Computed values

With hybrid DFT (HSE06), we obtain for LiLuPdSn (F4̄3m) (same cell size and shape as LiLuNiSn) (remark: without LO-TO splitting) a highest optical phonon frequency at Γ of 382 cm^-1.
With DFT-PBEsol, we obtain for 3R-silver aluminate a bulk elastic modulus of 171 GPa.
With GW (G0W0@PBEsol), we obtain for BaZrO₃ (barium zirconate) (C222₁) (same cell size and shape as BaTiO₃) a calculated lowest direct bandgap of 4.616 eV. Measurements on unstrained BaZrO3 (cubic perovskite, Pm-3m) find a smallest direct gap of 4.89 eV (UV-visible transmittance).
With MACE-MPA-0 (machine-learned potential), we obtain for CoAlSi (P2₁/m) (remark: without LO-TO splitting) a highest optical phonon frequency at Γ of 408 cm^-1.
Calculations on CsRbSn₂F₆ (Pm) (same cell size and shape as CsRbGe₂F₆) with DD-r2SCANH yield a calculated bandgap energy of 4.37 eV.
With hybrid DFT (HSE06), we obtain for CoPd₅ (P6̄2m) (remark: doubtful: the run may have ended in a false, metastable or unconverged electronic or spin state; without LO-TO splitting) a highest optical phonon frequency at Γ of 204 cm^-1.
Calculations on ScNaTe₂ (R3m) with revTPSS (remark: doubtful: it includes the strain energy of another functional's geometry) yield an E_form of -1.19 eV atom⁻¹.
With PET-OMat-S (machine-learned potential), we obtain for AgTaS₃ (Cmcm) an E_form of -0.65 eV atom⁻¹.
With HSE12, we obtain for FrRuCl₂F₄ (P1̄) (remark: not the ground state) a net spin moment of 0.38 μB per atom.
With AM05, we obtain for InGa₄AsSb₄ (R3m) (remark: doubtful: it includes the strain energy of another functional's geometry) an E_form of -0.13 eV atom⁻¹.
With SCAN, we obtain for MoWC₂ (P6₃/mmc) an average DOS within approximately ±0.2 eV of the Fermi level of 0.259 states/eV per atom.
With hybrid DFT (HSE06), we obtain for CdSn₃S₄ (P4/mmm) a calculated bandgap energy of 0.00 eV.
Calculations on GaAl₃N₄ (C2/m) (-0.5% biaxial strain parallel to (001)) with WC yield a calculated bandgap energy of 3.19 eV. Measurements on GaAl3N4 (alloy, P63mc) find a band gap of 5.2 eV (film, doped, 295 K, photoluminescence).
With PET-OMat-S (machine-learned potential), we obtain for AuMgBi (P3m1) a shear modulus (VRH average) of 10.35 GPa, a polycrystalline Young's modulus (Hill) of 28.71 GPa, a c11 of 89.00 GPa, a c12 of 49.38 GPa, a c13 of 20.90 GPa and a c33 of 50.91 GPa.
With TASK, we obtain for Li₂CaSe₂ (P3̄m1) an average electron effective mass of 0.69 mₑ.
Calculations on WTaNb₂C₂ (P3m1) with DFT (r2SCAN) yield a ρλ along the c-axis of 13.67 10⁻¹⁶ Ω m².
Calculations on TiWRuAl₃ (Amm2) with DFT (r2SCAN) yield an average DOS within approximately ±0.2 eV of the Fermi level of 0.443 states/eV per atom, a Drude plasma energy ħω_p averaged over directions of 2.551 eV and a ρ × λ (directional average) of 24.19 10⁻¹⁶ Ω m².
With hybrid DFT (HSE06), we obtain for HfZr₂TiO₈ (Pm) a calculated bandgap energy of 5.05 eV.
With DFT-PBEsol, we obtain for MnRuNiGa (I-4m2) an average DOS within approximately ±0.4 eV of the Fermi level of 0.701 states/eV per atom, a spin polarization P close to the Fermi level of 53.09 % and a maximum spin magnetic moment on a single atom of 3.138 Bohr magnetons.
Calculations on NiZrF6 (Fm-3m) (-0.75% biaxial strain in the (001) plane) with PBE0-1/3 (remark: without LO-TO splitting) yield a highest optical phonon frequency at Γ of 692 cm^-1.
With DFT-PBEsol, we obtain for Sc₅Co₄Fe (P4/mmm) an average DOS within approximately ±0.2 eV of the Fermi level of 0.596 states/eV per atom, a spin polarization P close to the Fermi level of -22.61 %, a shear modulus (VRH average) of 61.24 GPa, a polycrystalline Young's modulus (Hill) of 158.8 GPa, a c11 of 226.5 GPa and a c12 of 88.52 GPa.
With DFT-PBEsol, we obtain for NbTa₂W₃ (Amm2) a lowest optical-branch frequency at the BZ center (negative for an imaginary mode) of 119.0 cm^-1, a dimensionless electron–phonon coupling λ_el-ph of 0.325 and a mean free path of electrons at 300 K of 12.23 nm.
With DFT (LDA), we obtain for Co₄FeRu₃ (Im3̄m) (remark: doubtful) a volume per atom of 11.5 Å^3/atom.
Calculations on VCuAl₂ (P4/mmm) with DFT (r2SCAN) yield an intrinsic resistivity at 300 K of 9.3 uOhm cm.